At the GGA-PBE level, ZnHgTe2 [R3m] (-2% biaxial strain in the (0001) plane) (remark: without LO-TO splitting) shows a highest-frequency Γ mode without LO–TO splitting of 166 cm⁻¹.

According to GFN1-xTB (tight binding), trigonal Al1 Ga4 In1 N6 [P3m1] (remark: without LO-TO splitting) has a highest-frequency Γ mode without LO–TO splitting of 529 cm⁻¹.

At the GGA-PBE level, Ge3C5 [P-43m] (remark: without LO-TO splitting) shows a highest-frequency Γ mode without LO–TO splitting of 810 cm⁻¹.

According to PBEsol+D3, In2GaSb3 [I-4m2] (remark: without LO-TO splitting) has a highest-frequency Γ mode without LO–TO splitting of 208 cm⁻¹.

According to CHGNet 0.3.0+D3(BJ) (machine-learned potential), ScHO2 [Cmc21] (at 2 GPa) (remark: without LO-TO splitting) has a highest-frequency Γ mode without LO–TO splitting of 2807 cm⁻¹.

At the GGA-PBE level, tetragonal Co2 Cu1 [P4/mmm] (remark: without LO-TO splitting) shows a highest-frequency Γ mode without LO–TO splitting of 320 cm⁻¹.

According to MACE-MPA-0 (machine-learned potential), trigonal Mo7 N8 Nb1 [P3m1] (remark: without LO-TO splitting) has a highest-frequency Γ mode without LO–TO splitting of 636 cm⁻¹.

According to PET-MAD-S 1.6 (machine-learned potential), tetragonal As3 Cs1 Hg4 [P4/mmm] (remark: without LO-TO splitting) has a highest-frequency Γ mode without LO–TO splitting of 135 cm⁻¹.

At the r²SCAN level, rhombohedral Hg1 Se1 Te1 Zn1 [R3m] (+2% [11$\bar{2}$0] uniaxial strain) (remark: without LO-TO splitting) shows a highest-frequency Γ mode without LO–TO splitting of 204 cm⁻¹.

According to PET-MAD-S 1.6 (machine-learned potential), orthorhombic Al2 Ta1 Ti1 [Amm2] (remark: without LO-TO splitting) has a highest-frequency Γ mode without LO–TO splitting of 328 cm⁻¹.

According to GGA-PBEsol, an ultrathin sheet of germanium(IV) selenide (GeSe$_2$) (remark: without LO-TO splitting) has a highest-frequency Γ mode without LO–TO splitting of 285 cm⁻¹.

According to GFN1-xTB (tight binding), h-BN [P63/mmc] (-0.8% uniaxial strain along [1-100]) (remark: without LO-TO splitting) has a highest-frequency Γ mode without LO–TO splitting of 1278 cm⁻¹. In experiments on unstrained BN (hexagonal layered (h-BN), P63/mmc), the highest zone-centre phonon is 1365 cm⁻¹ (powder, Raman spectroscopy).

At the PET-OMat-S (machine-learned potential) level, thortveitite-type indium digermanate [C2/m] (-0.5% [001] uniaxial strain) (remark: without LO-TO splitting) shows a highest-frequency Γ mode without LO–TO splitting of 956 cm⁻¹.

According to PET-MAD-S 1.6 (machine-learned potential), monoclinic Al3 Ga1 N4 [Pm] (remark: without LO-TO splitting) has a highest-frequency Γ mode without LO–TO splitting of 742 cm⁻¹.

At the PET-OMAD-S (machine-learned potential) level, B11 TiCu (external pressure of 6 GPa) (remark: without LO-TO splitting) shows a highest-frequency Γ mode without LO–TO splitting of 321 cm⁻¹.

At the GGA-PBE level, hcp cadmium metal (+2% biaxial strain parallel to (0001)) (remark: without LO-TO splitting) shows a highest-frequency Γ mode without LO–TO splitting of 94 cm⁻¹.

At the GGA-PBE level, WC-type CrC [P-6m2] (-3% biaxial strain in the (0001) plane) (remark: without LO-TO splitting) shows a highest-frequency Γ mode without LO–TO splitting of 628 cm⁻¹.

At the DFT-LDA level, rhombohedral Ag1 Al1 S1 Se1 [R3m] (remark: without LO-TO splitting) shows a highest-frequency Γ mode without LO–TO splitting of 521 cm⁻¹.

At the GGA-PBEsol level, cubic Pd3 Ta1 [Pm$\bar{3}$m] (at the lattice parameters of TaRh$_3$) (remark: without LO-TO splitting) shows a highest-frequency Γ mode without LO–TO splitting of 233 cm⁻¹.

According to SevenNet-0 (machine-learned potential), orthorhombic Ag1 Au1 Cu2 [Pmm2] (remark: without LO-TO splitting) has a highest-frequency Γ mode without LO–TO splitting of 202 cm⁻¹.

According to PET-MAD-S 1.6 (machine-learned potential), Cd3SeTe2 [P3m1] (-2.4% uniaxial strain along [0001]) (remark: without LO-TO splitting) has a highest-frequency Γ mode without LO–TO splitting of 179 cm⁻¹.

At the r²SCAN level, tetragonal titania (TiO$_2$) [P4$_2$/nmc] (at the lattice parameters of HfO$_2$) (remark: without LO-TO splitting) shows a highest-frequency Γ mode without LO–TO splitting of 588 cm⁻¹. In the lab, unstrained TiO2 (rutile, P42/mnm) shows a highest zone-centre phonon of 24.78 THz (B2g mode, Raman scattering).

At the PET-MAD-S 1.6 (machine-learned potential) level, NiAs-type titanium monoarsenide (remark: without LO-TO splitting) shows a highest-frequency Γ mode without LO–TO splitting of 267 cm⁻¹.

At the GGA-PBE level, diamond (carbon) (remark: without LO-TO splitting) shows a highest-frequency Γ mode without LO–TO splitting of 1294 cm⁻¹. Experiment gives it a highest zone-centre phonon of 1332 cm⁻¹ (diamond, single crystal, T2g, Raman).

At the PET-OMat-S (machine-learned potential) level, orthorhombic Ga1 N3 Sc2 [Immm] (+2.4% [100] uniaxial strain) (remark: without LO-TO splitting) shows a highest-frequency Γ mode without LO–TO splitting of 567 cm⁻¹.

According to MACE-MPA-0 (machine-learned potential), PtCoPd [I4mm] (remark: without LO-TO splitting) has a highest-frequency Γ mode without LO–TO splitting of 215 cm⁻¹.

According to GGA-PBEsol, monoclinic lutetium orthotantalate (LuTaO$_4$) [P2$_1$] (remark: without LO-TO splitting) has a highest-frequency Γ mode without LO–TO splitting of 788 cm⁻¹.

According to GGA-PBEsol, orthorhombic O4 Si1 Sn1 [Cmmm] (remark: without LO-TO splitting) has a highest-frequency Γ mode without LO–TO splitting of 826 cm⁻¹.

At the MACE-MPA-0 (machine-learned potential) level, orthorhombic Ir1 Nb1 Pt1 W1 [Pmm2] (remark: without LO-TO splitting) shows a highest-frequency Γ mode without LO–TO splitting of 191 cm⁻¹.

According to GGA-PBEsol, tetragonal Ba1 O2 Se1 Zr1 [P4/mmm] (external pressure of 5 GPa) (remark: without LO-TO splitting) has a highest-frequency Γ mode without LO–TO splitting of 368 cm⁻¹.

According to GGA-PBE, hexagonal Re1 Si1 Ti1 [P$\bar{6}$2m] (+1% [0001] uniaxial strain) (remark: without LO-TO splitting) has a highest-frequency Γ mode without LO–TO splitting of 469 cm⁻¹.

According to GGA-PBE, β-NaS [P63/mmc] (-0.5% uniaxial strain along [0001]) (remark: without LO-TO splitting) has a highest-frequency Γ mode without LO–TO splitting of 434 cm⁻¹. In the lab, unstrained NaS (P63/mmc) shows a highest zone-centre phonon of 450 cm⁻¹ (powder, Raman).